{"formula": "Hf2Ni21B6", "sg": "Fm-3m", "xc": "r2SCAN", "remark": "the magnetic order is undecided", "site magnetic moment (max.) [μB]": 0.15, "μ_0M_s [T]": 0.02, "abs(P(EF)) [%]": 7, "E(lowest non-FM order) − E(FM) [meV per magnetic atom]": 1}
{"formula": "Fe32O35", "sg": "P1", "xc": "r2SCAN+U", "site magnetic moment (max.) [μB]": 3.90, "μ_0M_s [T]": 0.00, "E(lowest non-FM order) − E(FM) [meV per magnetic atom]": -61}
{"formula": "Mn3Fe2Si3", "sg": "Pn-3m", "xc": "r2SCAN", "remark": "the magnetic order is undecided", "site magnetic moment (max.) [μB]": 2.72, "μ_0M_s [T]": 0.00, "abs(P(EF)) [%]": 0.00, "E(lowest non-FM order) − E(FM) [meV per magnetic atom]": -2, "expt.": "Mn3Fe2Si3 (P63/mcm): ordered moment 1 μB (for Mn, 20 K, neutron powder diffraction)"}
{"formula": "SrMgCr(PO4)2", "sg": "P-1", "xc": "r2SCAN", "site magnetic moment (max.) [μB]": 2.99, "μ_0M_s [T]": 0.00, "E(lowest non-FM order) − E(FM) [meV per magnetic atom]": -72}
{"formula": "KEuIrH6", "sg": "F-43m", "xc": "r2SCAN", "site magnetic moment (max.) [μB]": 6.83, "μ_0M_s [T]": 0.72, "E(lowest non-FM order) − E(FM) [meV per magnetic atom]": 2}
{"formula": "Mn5O8", "sg": "C2/m", "xc": "r2SCAN", "site magnetic moment (max.) [μB]": 3.96, "μ_0M_s [T]": 0.00, "E(lowest non-FM order) − E(FM) [meV per magnetic atom]": -42, "expt.": "ordered moment 2.4 μB (for Mn, 9 K, neutron powder diffraction)"}
{"formula": "MgNiMn3O8", "sg": "Pmn2_1", "xc": "r2SCAN+U", "site magnetic moment (max.) [μB]": 2.63, "μ_0M_s [T]": 0.00, "E(lowest non-FM order) − E(FM) [meV per magnetic atom]": -11}
{"formula": "HoMnGe", "sg": "Pnma", "xc": "r2SCAN", "remark": "4f moments left out", "site magnetic moment (max.) [μB]": 3.76, "μ_0M_s [T]": 0.00, "abs(P(EF)) [%]": 0.00, "E(lowest non-FM order) − E(FM) [meV per magnetic atom]": -78}
{"formula": "ErFeSi", "sg": "P4/nmm", "xc": "r2SCAN", "remark": "4f moments left out; the magnetic order is undecided", "site magnetic moment (max.) [μB]": 2.76, "μ_0M_s [T]": 0.64, "abs(P(EF)) [%]": 9, "E(lowest non-FM order) − E(FM) [meV per magnetic atom]": 0.0}
{"formula": "ordered Ni2Sn0.5Ge0.5O4", "sg": "Immm", "xc": "r2SCAN+U", "site magnetic moment (max.) [μB]": 1.68, "μ_0M_s [T]": 0.00, "E(lowest non-FM order) − E(FM) [meV per magnetic atom]": -87}
{"formula": "Mn3B", "sg": "Cmcm", "xc": "r2SCAN", "site magnetic moment (max.) [μB]": 2.94, "μ_0M_s [T]": 0.00, "abs(P(EF)) [%]": 0.00, "E(lowest non-FM order) − E(FM) [meV per magnetic atom]": -215}
{"formula": "TiP3O9", "sg": "Cc", "xc": "r2SCAN", "remark": "the magnetic order is undecided", "site magnetic moment (max.) [μB]": 0.73, "μ_0M_s [T]": 0.07, "E(lowest non-FM order) − E(FM) [meV per magnetic atom]": 0.0}
{"formula": "VCoSi", "sg": "Pnma", "xc": "r2SCAN", "site magnetic moment (max.) [μB]": 1.05, "μ_0M_s [T]": 0.00, "E(lowest non-FM order) − E(FM) [meV per magnetic atom]": -29}
{"formula": "ScFeAl", "sg": "Cmcm", "xc": "r2SCAN", "site magnetic moment (max.) [μB]": 2.46, "μ_0M_s [T]": 0.38, "abs(P(EF)) [%]": 17, "E(lowest non-FM order) − E(FM) [meV per magnetic atom]": 26}
{"formula": "TlAg6F12", "sg": "R-3", "xc": "r2SCAN", "site magnetic moment (max.) [μB]": 0.32, "μ_0M_s [T]": 0.12, "E(lowest non-FM order) − E(FM) [meV per magnetic atom]": 3}
{"formula": "MgTiIn2", "sg": "P4/mmm", "xc": "r2SCAN", "site magnetic moment (max.) [μB]": 1.23, "μ_0M_s [T]": 0.00, "abs(P(EF)) [%]": 0.00, "E(lowest non-FM order) − E(FM) [meV per magnetic atom]": -55}